First-principles data

crystal  space group  system  theory  remark  result  experimental value
Sr-Ir-Cu-Zn compound SrIrCuZn  R3m, no. 160  -1.5% uniaxial deformation along [1-100], cell otherwise fixed  DFT-r2SCAN  -  DOS near E_F (about ±0.2 eV) 0.422 states/eV per atom; ⟨v_F⟩ 5.033 10⁵ m/s; strain-induced change in total energy 2.618 meV atom⁻¹; uniaxial stress σ (positive in tension) -2.688 GPa  -
L12-ordered Fe3Pt  -  -  SCAN  -  DOS near E_F (about ±0.2 eV) 0.966 states/eV per atom; ⟨v_F⟩ 3.085 10⁵ m/s; spin polarization near E_F -78.89 %; maximum local spin moment 3.039 Bohr magnetons  ordered moment = 2.7 μB (for Fe)
tantalum monosulfide (TaS)  I41md, no. 109  -  SCAN+rVV10  -  DOS near E_F (about ±0.2 eV) 0.444 states/eV per atom; ⟨v_F⟩ 5.571 10⁵ m/s  -
delafossite PdCoO2  -  P = 2.5 GPa  DFT-PBEsol  -  DOS near E_F (about ±0.2 eV) 0.155 states/eV per atom; ⟨v_F⟩ 5.476 10⁵ m/s; direction-averaged Drude plasma frequency 3.622 eV; in-plane Drude plasma frequency 4.430 eV; product of resistivity and electron mean free path, averaged over directions 22.45 10⁻¹⁶ Ω m²; resistivity–mean free path product in the basal plane 15.01 10⁻¹⁶ Ω m²  PdCoO2 (R-3m) at ambient pressure: plasma energy = 0.285 eV (single crystal, along c, 295 K, polarized reflectance), plasma energy = 4.13 eV (in the basal plane, Drude-Lorentz fit to infrared conductivity)
Zr-Cu compound Zr2Cu3  P4/nmm, no. 129  -  MS-PBEl  -  DOS near E_F (about ±0.2 eV) 0.562 states/eV per atom  -
nickel sulfide (Ni3S)  Cmcm, no. 63  +4.5% (001) biaxial strain, out-of-plane dimension fixed  r2SCAN+rVV10  -  DOS near E_F (about ±0.2 eV) 1.059 states/eV per atom; strain-induced change in total energy 61.90 meV atom⁻¹; average in-plane stress (tensile positive) 16.79 GPa  -
Ti-Ag-Cu compound TiAgCu4  F-43m, no. 216  sheared by +1.5% between the [001] and [110] axes  DFT (LDA)  -  DOS near E_F (about ±0.2 eV) 0.692 states/eV per atom  -
Ti-Ru-Al compound Ti2Ru3Al  P4/mmm, no. 123  -  WC  -  DOS near E_F (about ±0.2 eV) 0.440 states/eV per atom  -
V-Cr-Ni compound VCrNi8  P4/m, no. 83  -2.4% isotropic strain within the (001) plane  DFT-r2SCAN  -  DOS near E_F (about ±0.2 eV) 1.261 states/eV per atom; strain-induced change in total energy 11.47 meV atom⁻¹; average in-plane stress (tensile positive) -7.409 GPa  -
Ta-Fe-Ir compound TaFeIr2  I-4m2, no. 119  -  MS-B86bl  not the ground state  DOS near E_F (about ±0.2 eV) 0.845 states/eV per atom; ⟨v_F⟩ 2.733 10⁵ m/s; spin polarization near E_F 25.38 %; maximum local spin moment 2.369 Bohr magnetons  -
Ti-Ru-Cu compound Ti4RuCu  P4/mmm, no. 123  keeping the Ti4RuAg lattice  optPBE-vdW  -  DOS near E_F (about ±0.2 eV) 0.689 states/eV per atom  -
YBaCuFeO5  P4mm, no. 99  -1% [001] uniaxial strain  DFT-r2SCAN  not the ground state  DOS near E_F (about ±0.2 eV) 0.112 states/eV per atom; spin polarization near E_F 31.07 %; maximum local spin moment 3.771 Bohr magnetons; strain-induced change in total energy 0.345 meV atom⁻¹; uniaxial stress σ (positive in tension) -0.890 GPa  -
Ir2Pt  Immm  -  HISS+SOC  -  DOS near E_F (about ±0.2 eV) 0.781 states/eV per atom; ⟨v_F⟩ 5.282 10⁵ m/s  -
CoNiAg  Imm2  on the lattice of CoNiCu  GAM  -  DOS near E_F (about ±0.2 eV) 1.233 states/eV per atom; ⟨v_F⟩ 2.302 10⁵ m/s; spin polarization near E_F -79.62 %; maximum local spin moment 1.795 Bohr magnetons  -
D03-ordered triiron aluminide  -  -  r2SCAN+SOC  -  DOS near E_F (about ±0.2 eV) 0.929 states/eV per atom; maximum local spin moment 2.622 Bohr magnetons; magnitude of the largest atomic orbital magnetic moment 0.075 Bohr magnetons  ordered moment = 2.14 μB (for Fe, Fe I site)
Ir-Cu-Ag-Al compound Ir2CuAgAl4  C222, no. 21  -  DFT (LDA)  -  DOS near E_F (about ±0.2 eV) 0.083 states/eV per atom  -